Hf3CN2 (C2/m), C2/m order with 50% unlike pairs; WC; electronic DOS in a window of about ±0.4 eV centered on the Fermi energy 0.262 states/eV per atom
hcp aluminum (P63/mmc, hexagonal); WC; volume per atom 16.5 Å3/atom; vs lab value: Al (Fm-3m): volume 16.60 Å³/atom (diffraction)
MoTlOF2 (Imma, orthorhombic), ordered variant in Imma; PBEsol+DMFT; maximum dynamically screened moment of a d shell in the paramagnetic state 0.872 μB; largest instantaneous d-shell moment m_inst 1.887 μB; mass enhancement m*/m 2.089
Li2TeI6 (R-3, rhombohedral); r2SCAN+D3(BJ); formation energy -0.96 eV per atom
Ba2SrCdTe4 (P2/m); PET-OMat-S (machine-learned potential); shear modulus (VRH average) 12.15 GPa; Young's modulus (Voigt–Reuss–Hill average) 32.18 GPa; Poisson's ratio (Hill) 0.324; longitudinal wave velocity of the polycrystalline aggregate 2.981 km s⁻¹; speed of sound (shear waves, polycrystal) 1.522 km s⁻¹; θ_D from the mean sound velocity 149.7 K
BaTiP2 (R-3m, rhombohedral); PBEsol; formation energy -0.98 eV per atom
orthorhombic nickel germanide, strained +0.75% in shear between [010] and [100]; r2SCAN; mean nearest-neighbour distance 2.324 Å; shortest center-to-vertex distance in the Ge coordination polyhedron 2.324 Å; distance from germanium to the furthest atom in its first coordination sphere 2.487 Å
PdGeS2Te (C2/m, monoclinic); HSE06; calculated smallest valence-to-conduction band gap at the same k-point 1.700 eV
Au2In4Sb (I4mm, tetragonal); r2SCAN; ρ_calc 9.884 g/cm³; mean nearest-neighbour distance 3.026 Å; lattice constant a 3.293 Å; c 30.21 Å; mean distance d_avg of the 13 nearest atoms from the Sb site 3.331 Å
BaYb2NiO5 (Immm), -0.75% uniaxial strain along [001]; HSE06; distance from nickel to the furthest atom in its first coordination sphere 1.869 Å; strain averaged over the two transverse directions 0.202 %
C10H10Br2N2 (P-1, triclinic), at 3 GPa; HSE06+D3(BJ); calculated E_gap 2.00 eV
Zr3CrSi4C8 (P1, triclinic); PBEsol; calculated E_gap 0.00 eV